rigid-ion Morse (force field) run on Ca4ZnO5 [I4/mmm, No. 139] (remark: without LO-TO splitting) finished: highest optical phonon frequency at Γ = 698 cm-1
PET-MAD-S 1.6 (machine-learned potential) run on zinc-blende CdTe [F-43m], -4.5% uniaxial strain along [111], other dimensions held (remark: without LO-TO splitting) finished: highest optical phonon frequency at Γ = 146 cm-1 [measured: unstrained CdTe (F-43m): highest zone-centre phonon = 141 cm⁻¹ (Raman scattering)]
vdW-DF-cx run on zincblende GaAs [F-43m, No. 216] (remark: without LO-TO splitting) finished: highest optical phonon frequency at Γ = 262 cm-1 [measured: highest zone-centre phonon = 269.1 cm⁻¹ (polycrystal, 295 K, micro-Raman)]
DFT (r2SCAN) run on rutile IrO2, +1% strain applied along the [001] axis (remark: without LO-TO splitting) finished: highest optical phonon frequency at Γ = 755 cm-1 [measured: unstrained IrO2 (rutile, P42/mnm): highest zone-centre phonon = 752 cm⁻¹ (A1g, highest of Raman-active modes only, Raman scattering)]